Within r2SCAN meta-GGA, InSiTe3 (C2/m, monoclinic) is found to have a directional harmonic mean hole mass ⟨1/m_h*⟩⁻¹ of 0.421 m₀. Within r2SCAN meta-GGA, NpAu2Ge2 (I4/mmm, tetragonal) (remark: not the ground state; doubtful: the cell isn't fully relaxed) is found to have an average volume per atom of 20 Å³/atom. NbMoRuCu (F-43m) was studied in RPA@PBEsol (remark: doubtful: it includes the strain energy of another functional's geometry), where its enthalpy of formation equals 0.2 eV per atom. Cs2TlCrF6 (Fm-3m, cubic) was studied in DFT (PBEsol), where its Hill shear modulus equals 15.31 GPa, its polycrystalline Young's modulus (Hill) equals 40.87 GPa, its elastic stiffness c11 equals 78.14 GPa, its elastic stiffness c12 equals 22.76 GPa, its elastic stiffness c44 equals 10.07 GPa and its largest local spin magnetic moment μ_spin equals 2.702 μ_B. Within DFT (PBEsol), RuSi2 (P4/mmm, tetragonal) is found to have a density of states N(E) averaged over approximately E_F ± 0.2 eV of 0.272 states/eV per atom, a Fermi velocity averaged over the Fermi surface of 4.151 10⁵ m/s, a Hill shear modulus of 100.9 GPa, a polycrystalline Young's modulus (Hill) of 256.9 GPa, an elastic stiffness c11 of 345.6 GPa and an elastic stiffness c12 of 76.69 GPa. Within r2SCAN+SOC, La12Pb3Al (P4/mmm, tetragonal) (remark: doubtful: it includes the strain energy of another functional's geometry) is found to have an enthalpy of formation of -0.4 eV per atom. MnBSn (P21/m) was studied in DFT (PBEsol), where its enthalpy of formation equals 0.2 eV per atom. Within PET-OMAD-S (machine-learned potential), W2GaC (R3m, rhombohedral) is found to have an enthalpy of formation of 0.0 eV per atom. PbCa3S4 (Cmmm, orthorhombic) was studied in PET-OMat-S (machine-learned potential), where its enthalpy of formation equals -1.7 eV per atom. Within DFT (PBEsol), Ni2PdSn2 (P3m1, trigonal) (+1.5% biaxial strain parallel to (0001)) is found to have an average volume per atom of 16 Å³/atom. Within HSE06 hybrid DFT, Co4Ni4N (I4/mmm, tetragonal) (ε_[001] = +1.2%, uniaxial) is found to have a total magnetic moment per atom of 1.2 μB per atom. Within B3LYP, Mg6Si2NF (Fm-3m) (+1.6% biaxial strain in the (111) plane) is found to have an average volume per atom of 16 Å³/atom. Within DFT-LDA, 1T-ZrTe2 is found to have an average volume per atom of 27 Å³/atom. CoRhCl6 (R-3, rhombohedral) was studied in HSE06 hybrid DFT, where its largest local spin magnetic moment μ_spin equals 2.645 μ_B. A nanosheet of BiTeCl was studied in DFT-LDA, where its in-plane ⟨Y_2D⟩ equals 29.46 N/m. Within rev-vdW-DF2, Zr2TiVS8 (P-3m1) (at 2 GPa) is found to have a total magnetic moment per atom of 0.1 μB per atom. BaPt2B2 (I4/mmm) was studied in MS-PBEl, where its average volume per atom equals 18 Å³/atom. Zr3O (P6322) (-1% biaxial strain in the (0001) plane) was studied in r2SCAN meta-GGA, where its lattice parameter a equals 5.595 Å, its lattice constant c equals 5.237 Å, its density equals 6.775 g/cm^3, its mean nearest-neighbour distance equals 2.266 Å, its shortest center-to-vertex distance in the O coordination polyhedron equals 2.266 Å and its largest O–ligand distance in the first coordination shell equals 2.266 Å. Experiment gives Zr3O (P6322) a = 5.617, c = 5.185 Å (powder, doped, neutron diffraction). Within r2SCAN+D3(BJ), ZrS2 (P63mc, hexagonal) (+0.5% biaxial strain parallel to (0001)) is found to have a calculated E_g of 1.3 eV. As measured, ZrS2 (P-3m1) has a band gap of 1.68 eV (n-type). SrCaFeSnO6 (F-43m, cubic) was studied in HSE06 hybrid DFT, where its total magnetic moment per atom equals 0.4 μB per atom. BeLi2GeSe4 (Ama2, orthorhombic) was studied in MACE-MPA-0 (machine-learned potential) (remark: doubtful: it relaxed to a cell whose proportions differ from the given one's by over 8%), where its incompressibility equals 19 GPa. ReSnTeS2Se (Cm, monoclinic) was studied in r2SCAN meta-GGA, where its average volume per atom equals 25 Å³/atom. Within MVS, Ti3Mo2Cu (P-3m1, trigonal) is found to have a calculated E_g of 0.0 eV. Within rVV10, C5H5ClIAs (P21/m, monoclinic) (under an applied pressure of 2 GPa) is found to have a calculated E_g of 2.2 eV. Within HSE06 hybrid DFT, CrNiSi (Pnma) (spins parallel) is found to have a calculated E_g of 0.0 eV. Within rVV10, Mn2Ga2Se5 (P-3m1) (remark: not the ground state) is found to have a total magnetic moment per atom of 1.0 μB per atom. MgTaRuCu (F-43m, cubic) was studied in HSE06 hybrid DFT, where its enthalpy of formation equals -0.1 eV per atom. Within rVV10, XeC2O4F2 (C2/m, monoclinic) is found to have a lowest ω_opt(Γ) (< 0 if imaginary) of 59.57 cm-1. Within DFT (PBEsol), Li2BaGeO4 (I-42m) is found to have a lowest ω_opt(Γ) (< 0 if imaginary) of 134.2 cm-1, an ε_∞ (isotropic average) of 3.452, a mean long-wavelength refractive index of 1.858 and an extraordinary minus ordinary refractive index of 0.023. Within DFT (PBEsol), Ga3PAsSb (P3m1, trigonal) (ε_[0001] = +1%, uniaxial) is found to have a ΔE vs. the undeformed cell of 0.823 meV/atom and an applied uniaxial stress (σ > 0 for tension) of 1.219 GPa. SnZnSe2 (P4/mmm, tetragonal) was studied in PET-OMAD-S (machine-learned potential), where its lowest ω_opt(Γ) (< 0 if imaginary) equals -53.26 cm-1. FePt2Pd6 (C2/m) was studied in EAM (force field), where its average volume per atom equals 14 Å³/atom.